DFT results

We ran HSE on a neutral In vacancy defect (14-fold site) in In8Mg4Sr in C2/m (26-atom supercell, referenced to the pure elements) (remark: doubtful: it includes the strain energy of another functional's geometry) and found that its defect formation enthalpy ΔHf is 0.69 eV.

When a thin film exposing the (100) face of AlCuCa (~14 Å thick, indexed on the ordered crystal's axes, outermost Cu replaced by Zn) is calculated with DFT-LDA, the DOS near EF (about ±0.2 eV) is 0.548 states/eV per atom.

When a (001)-oriented surface of PtIr in I4_1/amd (film thickness 11.6 Å) is calculated with GGA-PBEsol, the surface energy per unit area is 2.78 J/m^2.

When a thin film exposing the (001) face of ZnNaCsS2 (~8 Å thick, indexed on the ordered crystal's axes, outermost S replaced by O) is calculated with HSEsol, the calculated Eg is 3.09 eV.

We ran r²SCAN on AlCu2Ca in R-3m and found that its DOS near EF (about ±0.2 eV) is 0.398 states/eV per atom and its average vF is 7.945 10⁵ m/s.

We ran PET-OMAD-S (machine-learned potential) on a (0001)-oriented surface of V3N2 in R-3c (film thickness 7.1 Å) and found that its surface energy per unit area is 2.97 J/m^2.

When a neutral Sr vacancy in BaSrSiO4 in P21/m (28-atom cell) is calculated with HSE, the calculated largest gap near EF is 4.579 eV, the calculated energy of the lowest unoccupied state relative to the highest occupied state is 0.000 eV, the net spin magnetisation per cell is 2 μ_B and the maximum spin magnetic moment on a single atom is 0.624 μ_B.

When a substitutional Cu impurity at the Cd site in SnCdAg2STe3 in Cm (substituted fraction x = 1/4) is calculated with HSE, the calculated largest gap near EF is 0.534 eV and the calculated energy of the lowest unoccupied state relative to the highest occupied state is 0.000 eV.

We ran r²SCAN on stannite copper cadmium germanium selenide in I-42m and found that its lattice parameter a is 5.773 angstrom and its unit-cell edge length c is 11.08 angstrom. Measurements on it find a = 5.748, c = 11.053 Å (α, stannite type).

We ran LAK on a substitutional Hf impurity at the Y site in YSr2SbO6 in R-3 (25% Hf doping) and found that its calculated largest gap near EF is 4.502 eV and its calculated energy of the lowest unoccupied state relative to the highest occupied state is 0.000 eV.

When neutral antisite Te on the W sublattice (12-fold site) in a sheet of WSTe (36-atom host supercell) is calculated with r²SCAN, the electron affinity is 4.58 eV.

We ran GGA-PBEsol on a (100)-oriented surface of Ni4GdAs2 in P4_2/mnm (film thickness 3.6 Å) and found that its work function Φ is 4.61 eV.

We ran r2SCAN+D3(BJ)-ATM on neutral antisite As on the P sublattice (next to 4 Ga) in GaInPAs in P-4m2 (32-atom supercell, referenced to the pure elements) and found that its defect formation enthalpy ΔHf is 0.03 eV.

When As substituting for S (next to 1 Mo and 2 Re) in NbMo2ReS8 in Pmm2 (1 in 16) is calculated with r²SCAN, the DOS near EF (about ±0.4 eV) is 0.272 states/eV per atom.

We ran r²SCAN on a neutral Ti interstitial in Zr2TiGeO8 in C222 (48-atom cell) and found that its max. displacement of host atoms is 0.812 angstrom.

We ran revM06 on a neutral P vacancy defect (site 2 of 2) in Al7P4As3 in P1 (28-atom host supercell) (remark: doubtful) and found that its calculated largest gap near EF is 1.554 eV.

When CdMg2Se3 in C2/m is calculated with MACE-MPA-0 (machine-learned potential) (remark: doubtful: a label or description may not fit the structure that was computed), the ΔH_mix relative to CdSe (P3121) and MgSe (P3121) is 29.68 meV atom⁻¹.

We ran GGA-PBEsol on a substitutional Fe impurity at the Mo site in Mo3V3Sb2 in R32 (substituted fraction x = 1/12) (remark: doubtful) and found that its net spin magnetisation per cell is 1.304 μ_B.

When a (10-11) film of ZrB2 (about 13 Å thick, with Ta for the outermost Zr) is calculated with HSE, the calculated Eg is 0.00 eV.

When the (010) surface of Y6SbTe3S2 in C2/m (18.5 Å film) is calculated with r²SCAN, the DOS near EF (about ±0.2 eV) is 0.495 states/eV per atom.

When tungstia in P4/nmm is calculated with GGA-PBEsol, the formation energy per atom is -2.21 eV per atom. Measurements on WO3 (P21/c) find a formation enthalpy of -842.9 kJ/mol.

When a 2D sheet of Sn3Se2S4 is calculated with DFT-LDA, the ionisation energy is 6.59 eV.

We ran GGA-PBEsol on a substitutional Zn impurity at the Al site in AlHf4Ge7 in C2 (substituted fraction x = 1/4) and found that its energy of substitution is 0.36 eV.

When a neutral Mg vacancy defect in MgCa5 in P-62m (supercell size: 36 atoms, chemical potential limit: Ca-rich) is calculated with r²SCAN, the defect formation enthalpy ΔHf is 1.38 eV.